Simulation summary

r²SCAN predicts that TaMoC [No. 157] has a volume of 13.1 Å³ per atom.

As measured, Li7VN4 (P42/nmc) has a volume of 9.29 Å³/atom (diffraction). r²SCAN gives Li7VN4 [No. 121] a volume of 9.1 Å³ per atom.

HSEsol gives LiAlPo2 [No. 122] a volume of 32.1 Å³ per atom.

Measurements on KNbF6 (P-4c2) find a volume of 16.85 Å³/atom (diffraction). r²SCAN predicts that KNbF6 [P-31c] has a volume of 18.9 Å³ per atom.

Experimentally, B2O3 (P3121) has a volume of 9.05 Å³/atom (diffraction). r²SCAN predicts that B2O3 [No. 9] has a volume of 11.7 Å³ per atom.

r²SCAN+U predicts that KMnO2 [No. 26] has a volume of 13.8 Å³ per atom.

Experiment gives LaTaO4 (Cmc21) a volume of 13.70 Å³/atom (diffraction). GGA-PBE predicts that LaTaO4 [No. 141] has a volume of 16.8 Å³ per atom.

r²SCAN+U predicts that Mn2CrCl6 [No. 58] has a volume of 22.7 Å³ per atom.

In experiments on BaSnO3 (Pm-3m), the volume is 13.87 Å³/atom (diffraction). HSE predicts that cubic BaSnO3 has a volume of 14.0 Å³ per atom.

r²SCAN+U gives MgFe2TeCl4 [No. 5] a volume of 23.6 Å³ per atom.

r²SCAN gives Sc4PtB2As [No. 140] a volume of 15.8 Å³ per atom.

r²SCAN+rVV10 predicts that Ca2BN2(N3) [No. 12] has a volume of 15.0 Å³ per atom.

Experiment gives Hg2GeO4 (Fddd) a volume of 14.35 Å³/atom (diffraction). r²SCAN+U gives Hg2GeO4 [No. 88] a volume of 18.4 Å³ per atom.

In experiments on CsPbBr3 (Pnma), the volume is 39.66 Å³/atom (293 K, diffraction). HSEsol predicts that CsPbBr3 [No. 186] has a volume of 40.7 Å³ per atom.

r²SCAN+rVV10 predicts that CsMoI4 [No. 12] has a volume of 42.5 Å³ per atom.

optB86b-vdW gives HSi2O3Cl [No. 1] a volume of 16.9 Å³ per atom.